* VAlLiO4 (space group Imma): PBE+U lattice parameter a 5.785 angstrom, cell length b 5.904 angstrom, c-axis lattice parameter 8.170 angstrom
* TiAuCu2 (space group P4/mmm): GGA-PBEsol lattice parameter a 3.151 angstrom, c-axis lattice parameter 5.698 angstrom, calculated density 10.91 g/cc, nearest-neighbor distance averaged over all atoms 2.634 angstrom
* Co8SiGe3 (space group Imm2), 8 GPa: GGA-PBEsol lattice parameter a 3.886 angstrom, cell length b 9.690 angstrom, c-axis lattice parameter 6.730 angstrom, calculated density 9.400 g/cc, nearest-neighbor distance averaged over all atoms 2.292 angstrom, minimum distance from Ge to its nearest neighbors 2.244 angstrom
* MoTi2N3 (space group P-3m1), 20 GPa: GGA-PBEsol lattice parameter a 2.899 angstrom, c-axis lattice parameter 7.368 angstrom, calculated density 7.235 g/cc, nearest-neighbor distance averaged over all atoms 2.064 angstrom, minimum distance from N to its nearest neighbors 2.047 angstrom, longest N bond length in the first coordination shell 2.124 angstrom
* monoclinic Nb6C5 (space group C2/m): GGA-PBEsol lattice parameter a 5.449 angstrom, cell length b 9.416 angstrom, c-axis lattice parameter 5.435 angstrom, calculated density 7.808 g/cc, nearest-neighbor distance averaged over all atoms 2.134 angstrom, angle β between the conventional lattice vectors a and c 109.6 deg; vs experiment: a = 5.447, b = 9.435, c = 5.447 Å (diffraction, on the paper's own axes)
* Ni2Pd3CoFe2 (space group Pmmm): LDA lattice parameter a 3.573 angstrom, cell length b 3.707 angstrom, c-axis lattice parameter 7.232 angstrom, calculated density 10.53 g/cc, nearest-neighbor distance averaged over all atoms 2.504 angstrom, minimum distance from Pd to its nearest neighbors 2.499 angstrom
* PbSiGe2 (space group P-4m2), +0.5% uniaxial strain along [110]: GGA-PBEsol lattice parameter a 4.154 angstrom, c-axis lattice parameter 6.006 angstrom, calculated density 6.099 g/cc, nearest-neighbor distance averaged over all atoms 2.510 angstrom, minimum distance from Ge to its nearest neighbors 2.453 angstrom, longest Ge bond length in the first coordination shell 2.683 angstrom
* Mo3NbS8 (space group P-6m2): PBE+D3(BJ) lattice parameter a 3.185 angstrom, c-axis lattice parameter 23.98 angstrom, calculated density 5.021 g/cc, nearest-neighbor distance averaged over all atoms 2.415 angstrom, minimum distance from S to its nearest neighbors 2.406 angstrom, longest S bond length in the first coordination shell 2.442 angstrom
* InGa3Al2P6 (space group P-4m2), -3% biaxial strain in the (110) plane: GGA-PBEsol lattice parameter a 3.902 angstrom, c-axis lattice parameter 16.09 angstrom, calculated density 3.829 g/cc, nearest-neighbor distance averaged over all atoms 2.355 angstrom, minimum distance from Al to its nearest neighbors 2.347 angstrom, longest Al bond length in the first coordination shell 2.347 angstrom
* PbRuTi (space group P-62m), 2 GPa: GGA-PBEsol lattice parameter a 6.884 angstrom, c-axis lattice parameter 3.925 angstrom, calculated density 11.01 g/cc, nearest-neighbor distance averaged over all atoms 2.689 angstrom, average nearest-neighbor distance at the 9-coordinate Pb site 2.752 angstrom
* Na2CoV3O10 (space group Pm): PBE+U lattice parameter a 5.212 angstrom, cell length b 3.588 angstrom, c-axis lattice parameter 11.62 angstrom, angle β between the conventional lattice vectors a and c 90.30 deg
* TaGaSe4 (space group P2/m), ε_[001] = +3%, uniaxial: PBE+D3(BJ) lattice parameter a 5.824 angstrom, cell length b 3.501 angstrom, c-axis lattice parameter 6.702 angstrom, calculated density 6.886 g/cc, nearest-neighbor distance averaged over all atoms 2.560 angstrom, minimum distance from Ta to its nearest neighbors 2.577 angstrom
* Al2Ga2SbAs3 (space group Amm2), ε_[010] = +1.5%, uniaxial: GGA-PBEsol lattice parameter a 4.090 angstrom, cell length b 8.314 angstrom, c-axis lattice parameter 11.49 angstrom, calculated density 4.591 g/cc, nearest-neighbor distance averaged over all atoms 2.487 angstrom, minimum distance from Sb to its nearest neighbors 2.587 angstrom
* Mg4AlNbO8 (space group I-4): GGA-PBE lattice parameter a 7.210 angstrom, c-axis lattice parameter 6.943 angstrom, calculated density 3.175 g/cc, nearest-neighbor distance averaged over all atoms 1.863 angstrom
* Fe8Co7Ni (space group P4/mmm), at 9 GPa: GGA-PBE lattice parameter a 2.809 angstrom, c-axis lattice parameter 22.37 angstrom, calculated density 8.638 g/cc, nearest-neighbor distance averaged over all atoms 2.426 angstrom, minimum distance from Co to its nearest neighbors 2.416 angstrom, longest Co bond length in the first coordination shell 2.432 angstrom
* Cr5Te8 (space group P-3m1): GGA-PBE lattice parameter a 7.861 angstrom, c-axis lattice parameter 6.147 angstrom, calculated density 6.465 g/cc, nearest-neighbor distance averaged over all atoms 2.725 angstrom
* Si4C3Ge (space group Cm), ε_[001] = -1%, uniaxial: GGA-PBEsol lattice parameter a 11.01 angstrom, cell length b 3.181 angstrom, c-axis lattice parameter 5.739 angstrom, calculated density 3.703 g/cc, nearest-neighbor distance averaged over all atoms 1.946 angstrom, minimum distance from Si to its nearest neighbors 1.863 angstrom
* Sc3BSn (space group Pm-3m), ε_[111] = -2%, uniaxial: GGA-PBEsol lattice parameter a 4.583 angstrom, calculated density 4.562 g/cc, nearest-neighbor distance averaged over all atoms 2.476 angstrom, minimum distance from B to its nearest neighbors 2.292 angstrom, longest B bond length in the first coordination shell 2.292 angstrom, average Poisson strain 0.444 %; vs experiment: unstrained Sc3BSn (Pm-3m): a = 4.571 Å (diffraction)
* SnPbSSe (space group Amm2), 6 GPa: r²SCAN lattice parameter a 4.144 angstrom, cell length b 4.088 angstrom, c-axis lattice parameter 11.27 angstrom, calculated density 7.598 g/cc, nearest-neighbor distance averaged over all atoms 2.684 angstrom, minimum distance from Pb to its nearest neighbors 2.758 angstrom
* Zr4HfO10 (space group I4/m): GGA-PBEsol lattice parameter a 7.997 angstrom, c-axis lattice parameter 5.058 angstrom, calculated density 7.222 g/cc, nearest-neighbor distance averaged over all atoms 2.183 angstrom
* VNbTa2C3 (space group R3m), 5 GPa: GGA-PBEsol lattice parameter a 3.062 angstrom, c-axis lattice parameter 29.43 angstrom, calculated density 11.29 g/cc, nearest-neighbor distance averaged over all atoms 2.131 angstrom, minimum distance from V to its nearest neighbors 2.017 angstrom, longest V bond length in the first coordination shell 2.017 angstrom
* Al2Ga2InAs5 (space group Cm), +2% equibiaxial strain in (001): r²SCAN lattice parameter a 13.75 angstrom, cell length b 4.150 angstrom, c-axis lattice parameter 9.964 angstrom, calculated density 4.642 g/cc, nearest-neighbor distance averaged over all atoms 2.485 angstrom, minimum distance from Ga to its nearest neighbors 2.458 angstrom
* NiBrI (space group R3m), +1.5% biaxial strain in the (0001) plane: rev-vdW-DF2 lattice parameter a 3.854 angstrom, c-axis lattice parameter 18.17 angstrom, calculated density 5.659 g/cc, nearest-neighbor distance averaged over all atoms 2.636 angstrom, minimum distance from Ni to its nearest neighbors 2.610 angstrom, longest Ni bond length in the first coordination shell 2.686 angstrom
* In2GeSiO7 (space group Cm), +2.4% biaxial strain in the (001) plane: GGA-PBEsol lattice parameter a 6.759 angstrom, cell length b 8.980 angstrom, c-axis lattice parameter 4.750 angstrom, calculated density 5.236 g/cc, nearest-neighbor distance averaged over all atoms 1.768 angstrom, minimum distance from In to its nearest neighbors 2.116 angstrom
* rock-salt TiC (space group Fm-3m): GGA-PBEsol lattice parameter a 4.293 angstrom, calculated density 5.028 g/cc, nearest-neighbor distance averaged over all atoms 2.146 angstrom; vs experiment: a = 4.328 Å (rock-salt (B1), diffraction database reference), density 4.9 g/cm³ (fibre)
* WNbO4 (space group I-4m2): LDA lattice parameter a 3.931 angstrom, c-axis lattice parameter 8.333 angstrom, calculated density 8.787 g/cc, nearest-neighbor distance averaged over all atoms 1.966 angstrom, minimum distance from O to its nearest neighbors 1.966 angstrom, longest O bond length in the first coordination shell 2.115 angstrom
* LiTi8O13 (space group R-3): GGA-PBEsol lattice parameter a 7.673 angstrom, c-axis lattice parameter 13.88 angstrom, calculated density 4.207 g/cc, nearest-neighbor distance averaged over all atoms 1.976 angstrom, minimum distance from Li to its nearest neighbors 2.743 angstrom, longest Li bond length in the first coordination shell 3.453 angstrom
* Mg2GeSiN4 (space group I-4), 2.5 GPa: GGA-PBEsol lattice parameter a 4.638 angstrom, c-axis lattice parameter 8.184 angstrom, calculated density 3.874 g/cc, nearest-neighbor distance averaged over all atoms 1.847 angstrom, minimum distance from N to its nearest neighbors 1.752 angstrom, longest N bond length in the first coordination shell 2.084 angstrom
* SrTaNO2 (space group C2/m): GGA-PBEsol lattice parameter a 11.38 angstrom, cell length b 8.000 angstrom, c-axis lattice parameter 5.731 angstrom, calculated density 8.006 g/cc, nearest-neighbor distance averaged over all atoms 2.118 angstrom, angle β between the conventional lattice vectors a and c 90.18 deg
* V3Sr2RbO10 (space group P4/mmm): PBE+U lattice parameter a 3.764 angstrom, c-axis lattice parameter 15.10 angstrom
* Si2CSn (space group Pmm2), 9 GPa: GGA-PBE lattice parameter a 3.152 angstrom, cell length b 3.883 angstrom, c-axis lattice parameter 5.351 angstrom, calculated density 4.739 g/cc, nearest-neighbor distance averaged over all atoms 2.064 angstrom, minimum distance from C to its nearest neighbors 1.877 angstrom
* GeHg2SnO5 (space group P3m1), at 3 GPa: r2SCAN+D3(BJ) lattice parameter a 3.039 angstrom, c-axis lattice parameter 15.40 angstrom, calculated density 9.067 g/cc, nearest-neighbor distance averaged over all atoms 2.140 angstrom, minimum distance from O to its nearest neighbors 1.967 angstrom, longest O bond length in the first coordination shell 2.403 angstrom